{"compound": "CaMgF4", "space_group": "Pmn21", "method": "DFT (PBE)", "length of lattice vector a [Å]": 3.570, "b lattice parameter [Å]": 5.816, "unit-cell edge length c [Å]": 6.741, "mass per unit volume [g/cm³]": 3.330, "average nearest-neighbor distance ⟨d_NN⟩ [Å]": 2.120, "shortest interatomic distance involving Mg [Å]": 1.938}
{"compound": "rhombohedral ordered InP₀.₂As₀.₈", "space_group": "R3m", "method": "DFT (r2SCAN)", "length of lattice vector a [Å]": 4.290, "unit-cell edge length c [Å]": 52.55, "mass per unit volume [g/cm³]": 5.381, "average nearest-neighbor distance ⟨d_NN⟩ [Å]": 2.617}
{"compound": "hexagonal Fe₁₃Er₃C₂", "space_group": "P6/mmm", "method": "DFT (PBE)", "length of lattice vector a [Å]": 5.021, "unit-cell edge length c [Å]": 10.73}
{"compound": "Co3Fe", "space_group": "Pm-3m", "method": "DFT (PBE)", "length of lattice vector a [Å]": 3.553, "mass per unit volume [g/cm³]": 8.616, "average nearest-neighbor distance ⟨d_NN⟩ [Å]": 2.512}
{"compound": "orthorhombic ordered W₀.₅Mo₀.₅N", "space_group": "Pmm2", "system": "-0.5% (010) biaxial strain", "method": "DFT (LDA)", "length of lattice vector a [Å]": 2.815, "b lattice parameter [Å]": 2.842, "unit-cell edge length c [Å]": 4.885, "mass per unit volume [g/cm³]": 13.08, "average nearest-neighbor distance ⟨d_NN⟩ [Å]": 2.147, "shortest center-to-vertex distance in the N coordination polyhedron [Å]": 2.135}
{"compound": "hexagonal Sn₃CoFe₂V₃", "space_group": "P6̄2c", "method": "DFT (PBE)", "length of lattice vector a [Å]": 7.050, "unit-cell edge length c [Å]": 6.533}
{"compound": "rhombohedral silver tantalate (AgTaO₃)", "space_group": "R3̄c", "system": "ε_[11̄00] = +4.5%, uniaxial", "method": "DFT (PBEsol)", "length of lattice vector a [Å]": 5.659, "unit-cell edge length c [Å]": 13.35, "mass per unit volume [g/cm³]": 9.295, "average nearest-neighbor distance ⟨d_NN⟩ [Å]": 2.065, "shortest center-to-vertex distance in the Ag coordination polyhedron [Å]": 2.344, "distance from silver to the furthest atom in its first coordination sphere [Å]": 2.362, "expt.": "unstrained AgTaO3 (perovskite type): density = 9.244 g/cm³ (X-ray cell volume)"}
{"compound": "trigonal Sn₆AgCuAu₄", "space_group": "P3m1", "system": "ε_[0001] = +1%, uniaxial", "method": "DFT (PBEsol)", "length of lattice vector a [Å]": 4.286, "unit-cell edge length c [Å]": 16.48, "mass per unit volume [g/cm³]": 10.59, "average nearest-neighbor distance ⟨d_NN⟩ [Å]": 2.757, "shortest center-to-vertex distance in the Au coordination polyhedron [Å]": 2.599, "distance from gold to the furthest atom in its first coordination sphere [Å]": 2.857}
{"compound": "tetragonal AlAuCs₂I₆", "space_group": "P4/mmm", "method": "DFT (r2SCAN)", "length of lattice vector a [Å]": 5.767, "unit-cell edge length c [Å]": 11.96, "mass per unit volume [g/cm³]": 5.224, "average nearest-neighbor distance ⟨d_NN⟩ [Å]": 3.057}
{"compound": "orthorhombic Fe₂SrAs₄", "space_group": "Fddd", "method": "DFT (PBE)", "length of lattice vector a [Å]": 5.711, "b lattice parameter [Å]": 9.631, "unit-cell edge length c [Å]": 21.09}
{"compound": "orthorhombic CrV₅O₉F₃", "space_group": "Amm2", "method": "PBE+U", "length of lattice vector a [Å]": 9.003, "b lattice parameter [Å]": 6.411, "unit-cell edge length c [Å]": 6.928}
{"compound": "trigonal PdTeSe", "space_group": "P3m1", "system": "+1.5% (0001) biaxial strain", "method": "PBE+D3(BJ)", "length of lattice vector a [Å]": 3.964, "unit-cell edge length c [Å]": 4.784, "mass per unit volume [g/cm³]": 7.984, "average nearest-neighbor distance ⟨d_NN⟩ [Å]": 2.623, "shortest center-to-vertex distance in the Pd coordination polyhedron [Å]": 2.598, "distance from palladium to the furthest atom in its first coordination sphere [Å]": 2.672}
{"compound": "orthorhombic ordered Hf₀.₇₅Zr₀.₂₅N", "space_group": "Cmmm", "system": "+0.75% (001) biaxial strain", "method": "DFT (PBEsol)", "length of lattice vector a [Å]": 6.422, "b lattice parameter [Å]": 9.083, "unit-cell edge length c [Å]": 3.169, "mass per unit volume [g/cm³]": 12.26, "average nearest-neighbor distance ⟨d_NN⟩ [Å]": 2.244, "shortest center-to-vertex distance in the N coordination polyhedron [Å]": 2.224}
{"compound": "monoclinic VAg₂O₃", "space_group": "P2₁/c", "method": "PBE+U", "length of lattice vector a [Å]": 5.525, "b lattice parameter [Å]": 6.517, "unit-cell edge length c [Å]": 10.63, "β (conventional cell) [deg]": 115.9}
{"compound": "Sc2SeTe2", "space_group": "P-6m2", "system": "+2% biaxial strain in the (0001) plane", "method": "DFT (PBE)", "length of lattice vector a [Å]": 4.450, "unit-cell edge length c [Å]": 9.329, "mass per unit volume [g/cm³]": 4.401, "average nearest-neighbor distance ⟨d_NN⟩ [Å]": 2.831, "shortest center-to-vertex distance in the Sc coordination polyhedron [Å]": 2.569, "distance from scandium to the furthest atom in its first coordination sphere [Å]": 3.078}
{"compound": "rhombohedral ordered In₀.₅Ga₀.₅N", "space_group": "R3m", "method": "DFT (PBE)", "length of lattice vector a [Å]": 3.393, "unit-cell edge length c [Å]": 33.49, "mass per unit volume [g/cm³]": 6.342, "average nearest-neighbor distance ⟨d_NN⟩ [Å]": 2.033}
{"compound": "ilmenite-type manganese metagermanate", "system": "at a pressure of 20 GPa", "method": "DFT (r2SCAN)", "length of lattice vector a [Å]": 4.902, "unit-cell edge length c [Å]": 13.78, "mass per unit volume [g/cm³]": 6.102, "average nearest-neighbor distance ⟨d_NN⟩ [Å]": 1.871, "shortest center-to-vertex distance in the Mn coordination polyhedron [Å]": 2.020, "distance from manganese to the furthest atom in its first coordination sphere [Å]": 2.224, "expt.": "MnGeO3 (ilmenite, R-3) at ambient pressure: a = 5.015, c = 14.331 Å; MnGeO3 (orthopyroxene, Pbca) at ambient pressure: density = 4.777 g/cm³ (calculated from lattice constants, X-ray diffraction)"}
{"compound": "trigonal FeCuSrF₆", "space_group": "P3̄1c", "method": "PBE+U", "length of lattice vector a [Å]": 5.467, "unit-cell edge length c [Å]": 10.43}
{"compound": "orthorhombic Zr₂MgO₅", "space_group": "Cmcm", "system": "+0.75% (001) biaxial strain", "method": "DFT (PBEsol)", "length of lattice vector a [Å]": 3.994, "b lattice parameter [Å]": 10.43, "unit-cell edge length c [Å]": 10.37, "mass per unit volume [g/cm³]": 4.407, "average nearest-neighbor distance ⟨d_NN⟩ [Å]": 2.033, "shortest center-to-vertex distance in the Mg coordination polyhedron [Å]": 2.016}
{"compound": "rhombohedral TiSiC₂", "space_group": "R3m", "system": "+1.5% (0001) biaxial strain", "method": "DFT (PBEsol)", "length of lattice vector a [Å]": 3.217, "unit-cell edge length c [Å]": 15.86, "mass per unit volume [g/cm³]": 3.503, "average nearest-neighbor distance ⟨d_NN⟩ [Å]": 1.937, "shortest center-to-vertex distance in the Si coordination polyhedron [Å]": 1.901, "distance from silicon to the furthest atom in its first coordination sphere [Å]": 1.943}
{"compound": "trigonal Ga₃B₃N₄P₂", "space_group": "P3m1", "system": "at a pressure of 4.5 GPa", "method": "rev-vdW-DF2", "length of lattice vector a [Å]": 2.784, "unit-cell edge length c [Å]": 19.73, "mass per unit volume [g/cm³]": 4.509, "average nearest-neighbor distance ⟨d_NN⟩ [Å]": 1.873, "shortest center-to-vertex distance in the N coordination polyhedron [Å]": 1.607, "distance from nitrogen to the furthest atom in its first coordination sphere [Å]": 1.877}
{"compound": "trigonal In₆P₃As₂Sb", "space_group": "P3m1", "system": "-1.5% (0001) biaxial strain", "method": "DFT (PBEsol)", "length of lattice vector a [Å]": 4.216, "unit-cell edge length c [Å]": 21.24, "mass per unit volume [g/cm³]": 5.351, "average nearest-neighbor distance ⟨d_NN⟩ [Å]": 2.575, "shortest center-to-vertex distance in the P coordination polyhedron [Å]": 2.528, "distance from phosphorus to the furthest atom in its first coordination sphere [Å]": 2.568}
{"compound": "rhombohedral ordered Sc₀.₅Al₀.₅N", "space_group": "R3̄m", "method": "DFT (LDA)", "length of lattice vector a [Å]": 3.011, "unit-cell edge length c [Å]": 14.59, "mass per unit volume [g/cm³]": 4.348, "average nearest-neighbor distance ⟨d_NN⟩ [Å]": 2.096}
{"compound": "antifluorite rubidium selenide", "system": "at a pressure of 2 GPa", "method": "DFT (r2SCAN)", "length of lattice vector a [Å]": 7.780, "mass per unit volume [g/cm³]": 3.525, "average nearest-neighbor distance ⟨d_NN⟩ [Å]": 3.369, "shortest center-to-vertex distance in the Rb coordination polyhedron [Å]": 3.369, "distance from rubidium to the furthest atom in its first coordination sphere [Å]": 3.369, "volumetric strain [%]": -9.816, "expt.": "Rb2Se (Fm-3m) at ambient pressure: a = 8.01 Å (quoted from the D'Ans-Lax handbook); Rb2Se (cubic, Fm-3m) at ambient pressure: density = 3.22 g/cm³ (298 K)"}
{"compound": "monoclinic ordered Ge₀.₁₈₇₅Si₀.₈₁₂₅", "space_group": "Cm", "system": "+0.8% (001) biaxial strain", "method": "DFT (PBE)", "length of lattice vector a [Å]": 13.05, "b lattice parameter [Å]": 3.940, "unit-cell edge length c [Å]": 13.48, "mass per unit volume [g/cm³]": 2.838, "average nearest-neighbor distance ⟨d_NN⟩ [Å]": 2.385, "shortest center-to-vertex distance in the Ge coordination polyhedron [Å]": 2.422}
{"compound": "YSc2CrO6", "space_group": "Cmc21", "method": "PBE+U", "length of lattice vector a [Å]": 8.447, "b lattice parameter [Å]": 10.63, "unit-cell edge length c [Å]": 5.341}
{"compound": "trigonal Al₃Tl₃P₃SbAs₂", "space_group": "P31m", "system": "at a pressure of 8 GPa", "method": "DFT (PBEsol)", "length of lattice vector a [Å]": 6.975, "unit-cell edge length c [Å]": 6.622, "mass per unit volume [g/cm³]": 6.300, "average nearest-neighbor distance ⟨d_NN⟩ [Å]": 2.390, "shortest center-to-vertex distance in the P coordination polyhedron [Å]": 2.303, "distance from phosphorus to the furthest atom in its first coordination sphere [Å]": 2.499}
{"compound": "cubic Ti₄CuLiS₈", "space_group": "F4̄3m", "system": "ε_[111] = -1%, uniaxial", "method": "DFT (PBE)", "length of lattice vector a [Å]": 10.07, "mass per unit volume [g/cm³]": 3.376, "average nearest-neighbor distance ⟨d_NN⟩ [Å]": 2.332, "shortest center-to-vertex distance in the Cu coordination polyhedron [Å]": 2.263, "distance from copper to the furthest atom in its first coordination sphere [Å]": 2.268, "avg. transverse strain ε_T [%]": 0.311}
{"compound": "tetragonal ZrHfPb₂O₆", "space_group": "P4mm", "system": "+0.8% (110) biaxial strain", "method": "DFT (r2SCAN)", "length of lattice vector a [Å]": 5.843, "unit-cell edge length c [Å]": 4.260, "mass per unit volume [g/cm³]": 8.908, "average nearest-neighbor distance ⟨d_NN⟩ [Å]": 2.133, "shortest center-to-vertex distance in the Hf coordination polyhedron [Å]": 1.976, "distance from hafnium to the furthest atom in its first coordination sphere [Å]": 2.284}
{"compound": "orthorhombic NiCo₂VSi₂", "space_group": "Pmn2₁", "system": "at a pressure of 4 GPa", "method": "DFT (PBE)", "length of lattice vector a [Å]": 3.620, "b lattice parameter [Å]": 5.615, "unit-cell edge length c [Å]": 6.808, "mass per unit volume [g/cm³]": 6.807, "average nearest-neighbor distance ⟨d_NN⟩ [Å]": 2.312, "shortest center-to-vertex distance in the V coordination polyhedron [Å]": 2.498}
{"compound": "rhombohedral ordered In₀.₅Al₀.₅N", "space_group": "R3m", "method": "DFT (PBE)", "length of lattice vector a [Å]": 3.332, "unit-cell edge length c [Å]": 33.13, "mass per unit volume [g/cm³]": 5.311, "average nearest-neighbor distance ⟨d_NN⟩ [Å]": 1.987, "shortest center-to-vertex distance in the Al coordination polyhedron [Å]": 1.870, "distance from aluminum to the furthest atom in its first coordination sphere [Å]": 2.011}
{"compound": "monoclinic AlCr₂As", "space_group": "P2₁", "method": "DFT (PBEsol)", "length of lattice vector a [Å]": 4.658, "b lattice parameter [Å]": 4.715, "unit-cell edge length c [Å]": 4.751, "mass per unit volume [g/cm³]": 6.559, "average nearest-neighbor distance ⟨d_NN⟩ [Å]": 2.374, "β (conventional cell) [deg]": 92.06}